Computed values

Formula  Symmetry  Case  Method  Remark  Result  experiment
ZrTiO4  P-4m2  at 5 GPa  rSCAN  doubtful  hole mass (harmonic mean over directions) 1.207 m_e  -
GaAl2PAs2  P3m1  +1.5% uniaxial strain along [0001], other dimensions held  PBE  -  mean electron mass 0.08 m_e  -
BiSbSTe2  -  2D form, +1.5% in-plane biaxial strain  PBE  doubtful  electron affinity 4.53 eV  -
Hf2ZrTiN4  Cm  +3% biaxial strain in the (001) plane  LDA  -  lattice constant a 10.66 Å; lattice constant b 3.221 Å; lattice constant c 5.312 Å; density 10.19 g/cm³; mean distance to the nearest neighbour 2.178 Å; shortest distance from Hf to its first shell of neighbours 2.180 Å  -
tetragonal SZO  -  -  SevenNet-l3i5+D3(BJ) (machine-learned potential)  -  volume 14.1 Å³/atom  SrZrO3 (Pnma): volume 13.79 Å³/atom (diffraction)
InGaSe2  -  sheet  PBE0@PBE  doubtful  ionization energy 6.65 eV  -
InGaScAlO6  R3, rhombohedral  under uniaxial strain of -1.5% in the [0001] direction  PBE  -  mean electron mass 0.34 m_e  -
SnBrI  -  2D form  r2SCAN  doubtful  ionization energy 6.55 eV  -